1. Ca<sub>2</sub>ZnO<sub>3</sub> (space group Cc): r2SCAN mean bond length between the Ca site and its 4 nearest neighbours 2.238 Å
2. Nb<sub>3</sub>MoRu<sub>2</sub> (space group Cmmm): PET-OMAD-S (machine-learned potential) formation energy -0.22 eV per atom
3. RuAl<sub>2</sub> (space group I4/mmm), +2.25% axial strain in the [001] direction: WC computed energy band gap 0.00 eV; vs measured: unstrained RuAl2 (Fddd): band gap = 0.3 eV (polycrystal, 95% dense, Arrhenius fit of resistivity above 500 K)
4. NbCoGa<sub>2</sub> (space group P4/mmm): PBEsol mean density of states in a window of roughly ±0.2 eV centred on E<sub>F</sub> 0.489 states/eV per atom, average v<sub>F</sub> 4.489 10⁵ m/s, spin polarisation near the Fermi level 17.87 %, shear modulus (VRH average) 76.55 GPa, Young's modulus (Voigt–Reuss–Hill average) 200.8 GPa, elastic stiffness constant C<sub>11</sub> 263.1 GPa
5. Ga2AlPBi2 (space group Imm2): r2SCAN density ρ 6.152 g cm⁻³, mean nearest-neighbor separation 2.583 Å, unit-cell edge length a 4.262 Å, lattice constant b 4.279 Å, lattice constant c 18.22 Å, mean bond length between the Bi site and its 4 nearest neighbours 2.699 Å
6. YAgSeS (space group P3m1), (0001)-plane biaxial strain: -0.5%: MS-B86bl volume 24.9 Å3/atom
7. C<sub>3</sub>Si<sub>4</sub>Ge<sub>7</sub> (space group R3m): PBEsol formation energy 0.46 eV per atom
8. Cs<sub>3</sub>TaS<sub>2</sub>Se<sub>2</sub> (space group Fmm2), +2% (001) biaxial strain, out-of-plane dimension fixed: DD-r2SCANH computed energy band gap 4.61 eV
9. K<sub>3</sub>LuTa<sub>2</sub>O<sub>8</sub> (space group P-3m1): HSE06 computed energy band gap 5.89 eV
10. Be2SSe (space group I-42d), -0.8% uniaxial strain along [100]: PBEsol lowest ω<sub>opt</sub>(Γ) (< 0 if imaginary) 156.2 cm^-1, average κ<sub>L</sub> at 300 K 58.63 W m⁻¹ K⁻¹, lattice thermal conductivity perpendicular to the c axis at 300 K 57.36 W m⁻¹ K⁻¹, c-axis lattice thermal conductivity at 300 K 61.16 W m⁻¹ K⁻¹, isotopically pure lattice thermal conductivity κ<sub>pure</sub> at 300 K, averaged over x, y and z 75.52 W m⁻¹ K⁻¹
11. Na<sub>2</sub>ZrCl<sub>6</sub> (space group I4/m): PET-MAD-S 1.6 (machine-learned potential) formation energy -2.10 eV per atom; vs measured: Na2ZrCl6 (P-3m1): formation enthalpy = -1835 kJ/mol (298 K)
12. RbAuS (space group P-6m2): SCAN+rVV10 mean density of states in a window of roughly ±0.2 eV centred on E<sub>F</sub> 0.057 states/eV per atom
13. Fr<sub>2</sub>Ag<sub>3</sub>I<sub>2</sub>Br<sub>3</sub> (space group C2/m): PET-MAD-S 1.6 (machine-learned potential) lowest ω<sub>opt</sub>(Γ) (< 0 if imaginary) -33.02 cm^-1
14. Cd<sub>2</sub>Zn<sub>3</sub>Se<sub>4</sub>Te (space group Imm2): PBEsol Debye temperature derived from elastic moduli 219.9 K
15. ZnTaN2 (space group P4/mmm): r2SCAN ρλ figure of merit for basal-plane transport 10.73 10⁻¹⁶ Ω m², ρ × λ parallel to the c axis 13.16 10⁻¹⁶ Ω m²
16. Zn<sub>3</sub>Se<sub>2</sub>Te (space group I-4m2): PBEsol (remark: doubtful) average high-frequency dielectric constant 8.231, average κ<sub>L</sub> at 300 K 11.39 W m⁻¹ K⁻¹, lattice thermal conductivity perpendicular to the c axis at 300 K 12.70 W m⁻¹ K⁻¹, isotopically pure lattice thermal conductivity κ<sub>pure</sub> at 300 K, averaged over x, y and z 11.83 W m⁻¹ K⁻¹, static refractive index n(0) averaged over directions 2.869
17. Cs<sub>4</sub>Au<sub>2</sub>SbP (space group Amm2): PBEsol (remark: doubtful) average high-frequency dielectric constant 7.410, static refractive index n(0) averaged over directions 2.722
18. Mg<sub>5</sub>CdZn<sub>4</sub>Sn<sub>2</sub> (space group I4/mmm): r2SCAN+rVV10 volume 19.3 Å3/atom
19. CdSn<sub>4</sub>SeTe<sub>4</sub> (space group I4mm): r2SCAN formation energy -0.31 eV per atom
20. BaSrCuO<sub>2</sub>Se (space group I4/mmm), (001)-plane biaxial strain: +0.5%: MS0 mean density of states in a window of roughly ±0.4 eV centred on E<sub>F</sub> 0.287 states/eV per atom
21. MgLaCuAu (space group R3m): PET-MAD-S 1.6 (machine-learned potential) shear modulus (VRH average) 21.76 GPa, Young's modulus (Voigt–Reuss–Hill average) 58.90 GPa, elastic stiffness constant C<sub>11</sub> 101.8 GPa, elastic stiffness constant C<sub>12</sub> 55.18 GPa, elastic stiffness constant C<sub>13</sub> 51.45 GPa, elastic stiffness constant C<sub>33</sub> 85.41 GPa
22. Tl2PBi (space group I-42d): LDA volume 32.2 Å3/atom
23. lonsdaleite Si, -0.5% axial strain in the [0001] direction: HSE12 computed energy band gap 1.20 eV; vs measured: unstrained Si (4-layer polytype, P63/mmc): band gap = 1.2 eV (optical transmission)
24. zinc-blende CdS (space group F-43m): PBEsol volume 24.7 Å3/atom; vs measured: volume = 24.81 Å³/atom (diffraction)